DFT results

At the PBEsol+SOC level, GaAl3P2As2 (Pm, No. 6) (under uniaxial strain of +0.8% in the [001] direction) shows a calculated band gap of 1.12 eV.
According to DFT-PBE, TaNbC2 (P-6m2, No. 187) (remark: without LO-TO splitting) has a highest zone-center phonon frequency of 678 cm-1.
At the DFT-PBE level, V3InO6 (R3, No. 146) ((10-10)-layered antiferromagnetic order) shows a net magnetic moment of 0.00 μB/atom.
At the optB88-vdW level, BNT (P4mm, No. 99) (P = 8 GPa) (remark: doubtful) shows a mean electron effective mass of 0.73 m_e.
At the DFT-PBE level, CuZnO2 (R-3m, No. 166) (P = 12 GPa) (remark: doubtful: it includes the strain energy of another functional's geometry) shows an enthalpy relative to the Cm structure of -101.2 meV/atom.
At the DFT-r2SCAN level, CuBiSCl2 (Cmcm, No. 63) (under uniaxial strain of +2% in the [100] direction) (remark: doubtful) shows a hole mass (harmonic mean over directions) of 1.209 m_e.
According to DFT-PBEsol, Zr10Al3Sn3 (P-62m) (remark: doubtful: it includes the strain energy of another functional's geometry) has a formation energy of -0.51 eV/atom.
According to DFT-PBEsol, indium gallium zinc oxide (R3m, No. 160) (+2% biaxial (0001) strain at constant perpendicular cell length) (remark: doubtful) has a hole mass (harmonic mean over directions) of 0.956 m_e.
At the DFT-PBEsol level, Tl2OsCl3Br3 (Fmm2) (+2.4% biaxial strain in the (001) plane) shows a longest distance from Os to its first shell of neighbours of 2.470 Å and a strain normal to the (001) plane of -2.857 %.
At the DFT-PBEsol level, NaInS2 (R-3m, No. 166) (+3% biaxial (0001) strain at constant perpendicular cell length) shows a lowest optical phonon at the zone centre (negative if imaginary) of 106.5 cm⁻¹.
According to DFT-r2SCAN, CeHf3Si4 (Pm, No. 6) (under uniaxial strain of -1% in the [100] direction) has a lattice constant a of 5.312 Å, a lattice constant b of 3.814 Å, a lattice constant c of 7.216 Å, a density of 8.953 g/cm³, a mean distance to the nearest neighbour of 2.611 Å and a shortest distance from Ce to its first shell of neighbours of 2.813 Å.
According to EAM (force field), tetrataenite (NiFe) (P = 3 GPa) has a volume of 10.2 Å³/atom. Measurements on NiFe (P4/mmm) at ambient pressure find a volume of 11.49 Å³/atom (diffraction).
At the MACE-MPA-0 (machine-learned potential) level, FeCoNi (Imm2) (+1% biaxial strain in the (001) plane) shows a volume of 11.4 Å³/atom.
According to DFT (LDA), BeMg3Hg3S7 (R3m, No. 160) has a volume of 22.0 Å³/atom.
According to DFT (LDA), TiS (P63/mmc) (+0.75% biaxial strain in the (0001) plane) has a density of states within about 0.2 eV of the Fermi level of 0.606 states/eV per atom, a mean Fermi velocity of 2.787 10⁵ m/s, an energy relative to the unstrained cell of 1.334 meV/atom and a mean in-plane stress, positive in tension of 1.868 GPa.
At the DFT (LDA) level, HfZrTiN3 (P3m1, No. 156) (biaxially strained by -1.6% in the (0001) plane) shows a volume of 10.5 Å³/atom.